Calculated properties

With PBEsol, we obtain for the (010) facet of ordered Ga0.75Al0.25As0.5P0.5 (space group Cm) (7.9 Å thick) an E_vac − E_VBM of 5.27 eV.

Calculations on a neutral vacant Al site (Va_Al) in AlN (space group R-3m) (+0.8% biaxial strain in the (111) plane, 32-atom supercell) with PBE+D3(BJ) (remark: doubtful: the moment doesn't fit the electron count, so bands are partly filled on this k-mesh) yield a total magnetization of the cell of 0.892 Bohr magnetons and a maximum site-projected spin moment of 0.033 Bohr magnetons.

Calculations on the neutral Mo self-interstitial (Mo_i) in ordered MoS1.5Te0.5 (space group P3m1) (relative to the pure elements, supercell of 24 atoms) with LDA (remark: doubtful: it includes the strain energy of another functional's geometry) yield a ΔE_f of 2.76 eV.

Calculations on ordered Sc0.6Al0.4N (space group C2/m) with PET-MAD-S 1.6 (machine-learned potential) yield a bulk modulus K of 212 GPa.

With PBEsol, we obtain for the (110) surface of SrZn2Ag (space group P4/mmm) (9.7 Å film) a vacuum work function of 3.03 eV.

With HSE06, we obtain for the (11-20) facet of 3R-LaCuO2 (3.8 Å thick) an electron affinity χ of 1.42 eV.

With HSE06@PBE, we obtain for the (0001) facet of beta-Si3N4 (space group P6_3/m) (5.9 Å thick) a computed bandgap of 3.63 eV. Measurements on bulk Si3N4 (amorphous) find a band gap of 5.0 eV (298 K).

Calculations on a free-standing 2D crystal of MoSeTe (space group P6_3mc) (2 monolayers) with LDA+SOC yield a computed min. direct gap of 0.740 eV.

With WC, we obtain for ordered Cd0.5Zn0.5Se0.25Te0.75 (space group Pmm2) an E_form of -0.35 eV atom⁻¹.

Calculations on a neutral vacant Si site (Va_Si) (4-fold site) in Pt2Si3 (space group P6_3/mmc) (cell size N_atoms = 30) with PBE yield a D(E) averaged from about 0.4 eV below to about 0.4 eV above E_F of 0.310 states/eV per atom.

With revPBE+D3(BJ), we obtain for the (11-20) surface of MgZnO2 (space group P-6m2) (8.8 Å film) an E_vac − E_VBM of 4.82 eV.

With RPBE, we obtain for Cu3Au-type Pd3Sn a V/N of 16.9 Å^3/atom. As measured, it has a volume of 15.71 Å³/atom (diffraction).

Calculations on Ta2Mo2CN (space group I-4m2) with r2SCAN yield an E_form of -0.49 eV atom⁻¹.

With PBE, we obtain for a free-standing 2D crystal of GeAsSe an E_vac − E_VBM of 5.65 eV.

With HSE06@PBE, we obtain for a free-standing 2D crystal of ordered SnTe0.5Se0.5 an electron affinity χ of 3.23 eV.

With PBEsol, we obtain for the (11-20) surface of Ru2N (space group R-3m) (4.1 Å film) a D(E) averaged from about 0.2 eV below to about 0.2 eV above E_F of 1.078 states/eV per atom.